First-principles data

DFT (PBEsol) gives Ti3CN (R3m) a ΔE_f of -1.23 eV/atom.
r²SCAN+rVV10 gives Ba2MgTaO6 (Fm-3m) a ΔE_f of -3.09 eV/atom.
r2SCAN meta-GGA gives Mg2HfB6 (P6/mmm) a ΔE_f of -0.48 eV/atom.
r2SCAN meta-GGA gives TbPd2PtB (P4mm) a ΔE_f of -0.86 eV/atom.
r²SCAN+U gives lithiated spinel LiCoO2 a ΔE_f of -1.70 eV/atom. Experimentally, LiCoO2 (R-3m) has a formation enthalpy of -679.6 kJ/mol (powder, 300 K).
r²SCAN+rVV10 predicts that In4SbTe3 (Pm-3m) has a ΔE_f of -0.33 eV/atom.
r2SCAN meta-GGA gives Cs3SrSiS4I (C2/c) a ΔE_f of -1.63 eV/atom.
r2SCAN meta-GGA gives K3Na3Sc2In4O12 (P-3m1) a ΔE_f of -2.25 eV/atom.
r²SCAN+rVV10 gives PbGe4Si3 (I-42m) a ΔE_f of 0.12 eV/atom.
r²SCAN+rVV10 gives Sr2CaP2 (Cmc21) a ΔE_f of -1.29 eV/atom.
r2SCAN meta-GGA gives HfTiAl5Si (Pmm2) a ΔE_f of -0.43 eV/atom.
HSE06 hybrid DFT predicts that Cs4TlZr7Ti4Nb7O42 (P1) has a ΔE_f of -2.99 eV/atom.
r²SCAN+rVV10 predicts that PN2H (P212121) has a ΔE_f of -0.52 eV/atom.
HSE06 hybrid DFT gives stishovite (SiO2) (P42/mnm) a ΔE_f of -2.75 eV/atom. Measurements on it find a formation enthalpy of -874.4 kJ/mol (stishovite, 298 K).
r2SCAN meta-GGA gives LiGd3W3SiO16 (P-4) a ΔE_f of -2.95 eV/atom.
r2SCAN meta-GGA predicts that NbIr2B2 (C2/m) has a ΔE_f of -0.43 eV/atom.
r2SCAN meta-GGA gives PdPo7O16 (C2) a ΔE_f of -0.98 eV/atom.
r2SCAN meta-GGA predicts that CdZnSbAs (Pca21) has a ΔE_f of -0.11 eV/atom.
HSE06 hybrid DFT predicts that LiInO2 (R-3m) has a ΔE_f of -1.75 eV/atom.
r²SCAN+rVV10 predicts that rock-salt HfC (Fm-3m) has a ΔE_f of -1.12 eV/atom. Experimentally, it has a formation enthalpy of -227 kJ/mol (298 K, combustion calorimetry).
r²SCAN+U gives MnTaNbO6 (P21212) a ΔE_f of -2.93 eV/atom.
r²SCAN+rVV10 predicts that AlIrSe3 (R-3) has a ΔE_f of -0.58 eV/atom.
r2SCAN meta-GGA gives wurtzite BN a ΔE_f of -1.30 eV/atom. In the lab, BN (P63mc) shows a formation enthalpy of -263.2 kJ/mol (powder, 298.15 K, fluorine bomb calorimetry).
r²SCAN+rVV10 predicts that RaHfSe3 (Pnma) has a ΔE_f of -1.89 eV/atom.
r²SCAN+rVV10 predicts that RaTiS3 (P63/mmc) has a ΔE_f of -1.96 eV/atom.
r²SCAN+rVV10 gives As2SeS2 (P21/c) a ΔE_f of -0.17 eV/atom.
r2SCAN meta-GGA gives BeSnN2 (Pna21) a ΔE_f of -0.46 eV/atom.
DFT (PBEsol) gives Sc4TaNb3O16 (Pmm2) a ΔE_f of -3.15 eV/atom.
r2SCAN meta-GGA predicts that Ta2NbRu3 (Pmma) has a ΔE_f of -0.34 eV/atom.
r2SCAN meta-GGA predicts that ThMnFe3P12 (R-3) has a ΔE_f of -0.57 eV/atom.
r2SCAN meta-GGA gives Ga2Al2Hf3Sn2O16 (C2/m) a ΔE_f of -2.84 eV/atom.
r²SCAN+rVV10 gives LiWN2 (P63/mmc) a ΔE_f of -0.74 eV/atom.